First-principles data

PBEsol predicts that RbAu (space group Pm-3m) has a volume of 32.6 Å³ per atom. In the lab, RbAu (Pm-3m) shows a volume of 34.64 Å³/atom (diffraction).
PBE gives Li2ScTa (space group Pmm2) (-0.75% uniaxial strain along [100]) a theoretical band gap of 0.00 eV.
PBE predicts that ordered Sb0.5P0.5AsAl (space group Cm) has an energy of formation of -0.17 eV per atom.
PBE gives Hf2Zr2C3N (space group R-3m) (-1.2% equibiaxial strain in (0001)) a volume of 12.4 Å³ per atom.
PBE gives Rb2VAs (space group P2_12_12_1) a volume of 43.4 Å³ per atom.
MACE-MPA-0 (machine-learned potential) gives ordered SrZr0.5Hf0.5O3 (space group Amm2) (initial space group Cm) an energy of formation of -3.44 eV per atom.
HSE06 predicts that ordered In0.25Ga0.5Al0.25As (space group Cm) (uniaxial strain ε = -1.5% along [001]) has a theoretical smallest direct gap of 1.528 eV.
PBE+D3(BJ) gives HfSSe (space group P3m1) (uniaxial strain ε = -3% along [0001]) a lattice constant a of 3.664 Å, a lattice constant c of 5.747 Å, a density of 7.194 g/cm³, a mean distance to the nearest neighbour of 2.576 Å, a shortest distance from Hf to its first shell of neighbours of 2.532 Å and a longest distance from Hf to its first shell of neighbours of 2.664 Å.
r2SCAN+rVV10 gives SrFeO2 (space group P4/mmm) a volume of 13.5 Å³ per atom. Measurements on it find a volume of 13.84 Å³/atom (diffraction).
PBE+D3(BJ) predicts that ordered Hf0.5Zr0.5S2 (space group P2/m) (+1% equibiaxial strain in (100)) has a lowest optical phonon at the zone centre (negative if imaginary) of 61.68 cm⁻¹.
MACE-MPA-0 (machine-learned potential) predicts that Ti2CN (space group Pmmn) (uniaxial strain ε = -0.8% along [100]) has a volume of 9.8 Å³ per atom.
PBE gives beta-Ge3N4 (space group P63/m) (started as P63/m) a theoretical smallest direct gap of 2.163 eV.
mBJ gives Al2BN3 (space group P3m1) a hole mass (harmonic mean over directions) of 0.867 m_e.
PET-MAD-S 1.6 (machine-learned potential) gives RbHgCl3 (space group Pm-3m) an energy of formation of -1.38 eV per atom.
r2SCAN+D3(BJ) predicts that LaB6 (space group Pm-3m) (external pressure of 7.5 GPa) has a density of states within about 0.2 eV of the Fermi level of 0.114 states/eV per atom.
MACE-MPA-0 (machine-learned potential) predicts that CoPd (space group R-3m) (external pressure of 3 GPa) has a volume of 13.2 Å³ per atom.
PBE predicts that Sc6InAlN8 (space group Pmmm) (-0.75% uniaxial strain along [100]) has a hole mass (harmonic mean over directions) of 0.377 m_e, an energy relative to the unstrained cell of 0.765 meV/atom and a uniaxial stress, positive in tension of -2.759 GPa.
PBE predicts that Sc2AlIn3N6 (space group P1) (-0.75% biaxial strain in the (010) plane) has a longest distance from In to its first shell of neighbours of 2.219 Å and a strain normal to the (010) plane of 0.732 %.
optB88-vdW predicts that LaScAl2O6 (space group Imm2) (uniaxial strain ε = +1% along [001]) has a theoretical smallest direct gap of 3.626 eV.
PBEsol gives AgAlS2 (space group P3m1) a static permittivity of 19.6.
PET-OMAD-S (machine-learned potential) gives PdNiIn3 (space group P3m1) (+1.5% uniaxial strain along [0001]) an energy relative to the unstrained cell of 1.955 meV/atom and a uniaxial stress, positive in tension of 2.186 GPa.
PBEsol predicts that Cs4V2S5 (space group Cm) (-2.4% equibiaxial strain in (010)) has a volume of 38.5 Å³ per atom.
PBEsol predicts that Cr3GaP (space group Pm-3m) has a net moment of 1.22 μB per atom.
MACE-MPA-0 (machine-learned potential) predicts that CdSnGe2O7 (space group C2) (uniaxial strain ε = -1% along [100]) has an energy relative to the unstrained cell of 0.505 meV/atom and a uniaxial stress, positive in tension of -1.206 GPa.